γ-AlO(OH) [Cmc2$_{1}$, No. 36] / DFT (r2SCAN) / atomic volume 8.0 Å3/atom [lab value: volume = 8.16 Å³/atom (diffraction)]
HfCu$_{2}$As$_{2}$ [P$\bar{3}$m1, No. 164] / r2SCAN+rVV10 / atomic volume 16.7 Å3/atom
tetrarooseveltite (BiAsO$_{4}$) / r2SCAN+D4 / atomic volume 12.6 Å3/atom [lab value: volume = 12.58 Å³/atom (diffraction)]
Rb4In2O3 [C2/m] / optB86b-vdW / atomic volume 25.6 Å3/atom
rock-salt TlCl [Fm-3m] / r2SCAN+rVV10 / atomic volume 32.2 Å3/atom [lab value: TlCl (Pm-3m): volume = 29.68 Å³/atom (diffraction)]
ThBe$_{2}$ [P6/mmm, No. 191] / DFT (r2SCAN) / atomic volume 18.0 Å3/atom
CeAsH [P6$_{3}$/mmc, No. 194] / r2SCAN+rVV10 / atomic volume 17.1 Å3/atom
V$_{2}$Si$_{2}$O$_{9}$ [P3m1, No. 156] / DFT (r2SCAN) / atomic volume 18.0 Å3/atom